Simulation summary

SevenNet-l3i5+D3(BJ) (machine-learned potential) gives cubic perovskite BaSiO3 (space group Pm-3m) a longitudinal sound speed in the polycrystalline material of 7.374 km s⁻¹, a transverse acoustic velocity vT in polycrystalline form of 4.110 km s⁻¹ and a Debye temperature derived from elastic moduli of 610.8 K.

DFT-r2SCAN predicts that LaTiNO₂ (space group I2₁2₁2₁) (biaxial ε∥ = +2%, (001) plane) has a distance from N to its farthest first-shell neighbor of 1.959 angstrom and a lattice strain Δd/d0 of the (001) planes of -1.288 %.

MACE-MPA-0 (machine-learned potential) gives Hf₃CoNi₂Si₃ (space group P3m1) an average volume per atom of 16.3 Å³/atom.

DFT-r2SCAN predicts that Pb2HgSn3S6 (space group C2/m) has a hole conductivity effective mass (directional harmonic mean) of 0.736 m_0 and a median energy of optical excitations of 3.223 eV.

DFT-PBEsol gives Sc₄Co₂PdZn (space group R3̄m) (opposite spins on successive (0001) layers) (remark: doubtful) a largest on-site spin moment of 0.000 Bohr magnetons.

In experiments on YCuO2 (phase not stated), the optical gap is 3.5 eV. r²SCANh gives 2H-YCuO2 (space group P63/mmc) a calculated band gap Eg of 3.75 eV.

DFT-r2SCAN predicts that Sn₂Cd₂SeTe₃ (space group R3̄m) (with the lattice vectors of Sn₂Hg₂SeTe₃) has a DOS near EF (about ±0.2 eV) of 0.120 states/eV per atom.

SevenNet-l3i5 (machine-learned potential) predicts that Ga₃P₂As (space group Immm) has a formation energy from the elements of -0.05 eV per atom.

DFT-PBEsol gives HfZrSn₂O₈ (space group P422) (remark: doubtful) a hole conductivity effective mass (directional harmonic mean) of 1.702 m_0.

vdW-DF3-opt2 predicts that BaLa₄Y₄ (space group I4/mmm) has a formation energy from the elements of 0.09 eV per atom.

MACE-MPA-0 (machine-learned potential) predicts that Mn₂NiZn₃ (space group P4/mmm) has a lowest q = 0 optical phonon frequency ν_opt (minus sign if imaginary) of 106.0 cm^-1.

DFT-r2SCAN predicts that Cd₅Hg₂STe₆ (space group Cm) (biaxial ε∥ = -1.2%, (001) plane) has an average volume per atom of 33.4 Å³/atom.

rev-vdW-DF2 gives Tl₂O (dithallium oxide) (space group R3̄m) (ε = +1.5% along [112̄0], all other strain components zero) (remark: doubtful) a conduction-band effective mass of 0.16 m_0.

Experiment gives unstrained MgTa2O6 (P42/mnm) a volume of 11.38 Å³/atom (diffraction). MACE-MPA-0 (machine-learned potential) gives MgTa2O6 (space group P42/mnm) (-1.5% biaxial strain in the (001) plane) an average volume per atom of 11.5 Å³/atom.

DFT-PBEsol gives InTlH6 (space group Fm-3m) a formation energy from the elements of 0.40 eV per atom.

DFT-r2SCAN gives Na2NiPbO4 (space group P2/m) a conduction-band effective mass of 0.39 m_0.

DFT-PBEsol predicts that Nb4CoPt3Al4 (space group Pm) (-2.4% uniaxial strain along [010]) has a DOS near EF (about ±0.4 eV) of 0.603 states/eV per atom, an energy relative to the unstrained structure of 2.068 meV/atom and a uniaxial tensile stress (negative in compression) of -1.734 GPa.

DFT-HSE06 predicts that Sc5Ag4Al (space group P4/mmm) (+0.75% biaxial strain in the (100) plane) has a calculated band gap Eg of 0.00 eV.

DFT-PBEsol predicts that Nb₅W₄Mo (space group P4/mmm) has a lowest q = 0 optical phonon frequency ν_opt (minus sign if imaginary) of 47.22 cm^-1.

PBEsol+DMFT predicts that CrRh2Sn (space group I4/mmm) has a largest persistent d-electron local moment in the paramagnet of 3.292 Bohr magnetons and a largest instantaneous d-shell moment m_inst of 3.573 Bohr magnetons.

DFT-PBEsol predicts that AuGaSe₂ (space group P4₂/m) has a formation energy from the elements of -0.31 eV per atom.

DFT-r2SCAN gives NaAg₃HfTe₄ (space group P4̄3m) a bulk modulus K of 29 GPa.

rMS-RPBEl predicts that TiMn₂Se₆ (space group P3̄m1) (under 4 GPa pressure) has a magnetic moment per atom of 0.66 μB per atom.

DD-r²SCANH predicts that C₁₀H₁₀O₂S₂ (space group C2/c) (biaxial ε∥ = -1.5%, (010) plane) has a calculated band gap Eg of 6.31 eV.